First-principles data

compound; space group; measured; theory; atomic volume [Å3/atom]
CuRuZn₃; Cmcm; -; r²SCAN; 13.1
CoIrTiZr; F-43m; -; r²SCAN; 15.8
Mn₃Nb₂Rh; P6₃/mmc; -; r²SCAN; 14.9
BaNpO3; Pm-3m; -; r²SCAN; 17.4
HfPtSi; Pnma; volume = 15.91 Å³/atom (diffraction); r²SCAN; 16.0
Se; Pbam; Se (P21/c): volume = 29.81 Å³/atom (299 K, diffraction); r2SCAN+rVV10; 25.0
CoNi₅Rh₄; C2/m; -; r²SCAN; 12.1
Rh₄SiTi₃; Pmma; -; r²SCAN; 14.2
AgBr₆NaPb₂; R3; -; r2SCAN+rVV10; 31.8
MnNi₂Si; I-4m2; -; r²SCAN; 11.3
Ba₃CaN₆Tc₂; P-3m1; -; r²SCAN; 20.4
MnIn2TeO8; Cmmm; -; r2SCAN+U; 11.7